DFT results

| crystal | symmetry | system | method | result | observed |
|---|---|---|---|---|---|
| Ba2Nb5O9 | P4/mmm | +0.75% biaxial strain in the (100) plane | DFT-HSE06 | mean atomic volume 13.4 Å³/atom | unstrained Ba2Nb5O9 (P4/mmm): volume 13.29 Å³/atom (diffraction) |
| LiAgAl2Sn2Se8 | #44 | ε_[001] = +1.5%, uniaxial | PET-OMat-S (machine-learned potential) | elastic strain energy 0.487 meV atom⁻¹; applied uniaxial stress (σ > 0 for tension) 0.439 GPa | - |